compound & symmetry & method & average volume per atom [A^3/atom] & measured \\
\hline
rhombohedral Sc$_4$HfAl$_2$ & R$\bar{3}$m, rhombohedral & PET-OMat-S (machine-learned potential) & 21.3 & - \\
Ca6SbP5 & P31m & DFT (LDA) & 23.9 & - \\
B20 FeGe & P213 & DFT-r2SCAN & 13.1 & volume 12.89 Å³/atom (diffraction) \\
monoclinic Ga$_2$AlAsTe$_3$ & Cm, monoclinic & DFT-r2SCAN & 28.9 & - \\
SnPbHgO2Cl2 & Cm & DFT-PBEsol & 21.2 & - \\
tetragonal Cu$_4$MnSe$_4$ & I$\bar{4}$2m, tetragonal & DFT-PBEsol & 18.6 & - \\
rhombohedral Zr$_4$Cu$_3$AuAlGa$_3$ & R3m, rhombohedral & MACE-MPA-0 (machine-learned potential) & 18.9 & - \\
Zn2GaPN4 & I-4 & DFT-r2SCAN & 10.6 & - \\
rhombohedral Cs$_4$STe & R$\bar{3}$m, rhombohedral & DFT-r2SCAN & 52.5 & - \\
orthorhombic Pd$_3$Mg & Fmmm, orthorhombic & DFT-r2SCAN & 15.3 & - \\
orthorhombic Sc$_6$Zn$_2$Cd$_3$Si & Amm2, orthorhombic & HISS & 20.1 & - \\
SrLa3Mg2 & P4/mmm & DFT-r2SCAN & 36.5 & - \\
Cd3 S1 Se1 Te1 & No. 44 & MACE-MPA-0 (machine-learned potential) & 30.8 & - \\
monoclinic Pb$_2$Cd$_2$S$_3$Te & Cm, monoclinic & PET-MAD-S 1.6 (machine-learned potential) & 25.6 & - \\
hexagonal Sm$_2$O$_3$ & P$\bar{3}$m1, trigonal & DFT-PBEsol & 14.0 & Sm2O3 (C2/m): volume 14.97 Å³/atom (diffraction) \\
antiperovskite Ti$_3$TlC & - & DFT-r2SCAN & 15.2 & - \\
orthorhombic Cd$_8$La$_2$LiZn & Pmm2, orthorhombic & DFT-PBEsol & 22.3 & - \\
rhombohedral Zr$_3$O$_2$ & R$\bar{3}$c, rhombohedral & r²SCAN+D3(BJ) & 14.2 & - \\
tetragonal CrNi$_5$Zn$_4$ & P4/mmm, tetragonal & MACE-MPA-0 (machine-learned potential) & 11.9 & - \\
Ag2CdGeTeS3 & P1 & DFT-PBEsol & 24.2 & - \\
tetragonal RbKCaH$_4$ & I4mm, tetragonal & DFT-PBEsol & 19.8 & - \\
monoclinic TiTa$_2$Nb$_2$ & C2/m, monoclinic & PET-OMat-S (machine-learned potential) & 18.1 & - \\
Sc2RuAl3 & P63/mmc & DFT-r2SCAN & 17.1 & - \\
YZn4Ga & Cmmm & DFT-r2SCAN & 16.8 & - \\